First-principles data

| Compound | Symmetry | Case | expt. | Functional | Cell volume per atom [Å3/atom] |
|---|---|---|---|---|---|
| low cristobalite (SiO2) | - | - | volume = 14.36 Å³/atom (301 K, diffraction) | DFT (PBEsol) | 14.9 |
| scandium aluminum nitride (ScAlN2) | P4/nmm | - | - | r2SCAN meta-GGA | 10.0 |
| Cu3Au-type PtCu3 | - | +2.4% axial strain in the [001] direction | - | DFT-LDA | 12.0 |
| antifluorite Na2Se | - | P = 2 GPa | Na2Se (Fm-3m) at ambient pressure: volume = 26.31 Å³/atom (diffraction) | PET-OMat-S (machine-learned potential) | 24.9 |
| Al3PSb2 | I-4m2 | - | - | DFT (PBE) | 26.7 |
| potassium scandium oxide (KScO2) | R-3m | - | - | vdW-DF-C09 | 13.4 |
| 2H-CuYO2 | P63/mmc | - | - | DFT (PBE) | 15.6 |
| TiSiO4 | F-43m | - | - | rigid-ion Morse (force field) | 20.0 |